First-principles data

| Compound | Symmetry | measured | Functional | Formation energy [eV per atom] |
|---|---|---|---|---|
| LiSrAsO4 | Pna21 | - | DFT (r2SCAN) | -2.30 |
| TiV2O4 | No. 2 | - | r2SCAN+U | -2.63 |
| TaNb2W2 | No. 63 | - | DFT (r2SCAN) | -0.05 |
| CaTa2O6 (calcium metatantalate) | No. 60 | - | hybrid DFT (HSE06) | -3.10 |
| La2IrO6 | No. 14 | - | DFT (r2SCAN) | -2.48 |
| C15 HfCo2 | Fd-3m | formation enthalpy = -118.2 kJ/mol, or -0.4084 eV/atom (298 K, direct synthesis calorimetry) | DFT (r2SCAN) | -0.28 |
| alpha-lithium hexafluorovanadate(III) | - | - | r2SCAN+U | -3.20 |
| Hf2NbIn | Fm-3m | - | DFT (r2SCAN) | -0.09 |
| rhombohedral lanthanum ferrite | No. 167 | LaFeO3 (Pnma): formation enthalpy = -1374 kJ/mol (298 K) | r2SCAN+U | -2.84 |
| Cs2PdBi2 | No. 63 | - | DFT (r2SCAN) | -0.51 |
| columbite-type nickel metavanadate | No. 60 | - | r2SCAN+U | -2.10 |
| InN (indium nitride) | - | formation enthalpy = -19.3 kJ/mol (wurtzite) | r2SCANh | -0.10 |
| Ba3Sn4P6 | P21/m | - | DFT (r2SCAN) | -0.67 |
| NaLa(CO3)2 | Pmc21 | - | r2SCAN+rVV10 | -2.36 |
| Ge2Se3 | P21/c | - | r2SCAN+rVV10 | -0.16 |
| Nb3Fe3Be2B | No. 189 | - | DFT (r2SCAN) | -0.24 |